- MoSeTe (P-6m2), -1% biaxial strain in the (0001) plane: LDA calculated VBM–CBM gap 0.45 eV
- SrV2Ta2O9 (Cmc21): r2SCAN highest spin moment of any atom 1.910 μB
- gallium nitride (P-6m2): GFN1-xTB (tight binding) atomic volume 11.7 A^3/atom [observed: GaN (P63mc): volume = 11.52 Å³/atom (diffraction)]
- Mg4HfN4 (P-43m): PBEsol (remark: doubtful: it includes the strain energy of another functional's geometry) formation energy from the elements -0.83 eV/atom
- CdZnO2 (P3m1): PBE+D4 (remark: doubtful: the gap is so narrow that the bands may be crossed or inverted) calculated minimum direct energy gap 0.024 eV
- InB7N8 (Cmm2): rev-vdW-DF2 atomic volume 9.8 A^3/atom
- 3R-YCuO2, +1% uniaxial strain along [0001], other dimensions held: PBE elastic strain energy 1.292 meV/atom, uniaxial stress (tension positive) 2.589 GPa
- barium oxide (P4/nmm): rev-vdW-DF2 (remark: doubtful) hole effective mass (harmonic mean over directions) 1.665 m0